DFT results

PBEsol predicts that Cd2Mg3ZnO6 [Cm] has a formation energy of -1.93 eV per atom. HSE06 gives AlZnRhIr [F4̄3m, No. 216] (remark: doubtful: it includes the strain energy of another functional's geometry) a formation energy of -0.90 eV per atom. PBEsol predicts that antifluorite Mg₂Ge has a formation energy of -0.28 eV per atom. In experiments on it, the formation enthalpy is -103 kJ/mol (least negative of the published measurements). vdW-DF-cx predicts that SrIr2As2 [I4/mmm] (remark: doubtful: it includes the strain energy of another functional's geometry) has a formation energy of -0.57 eV per atom.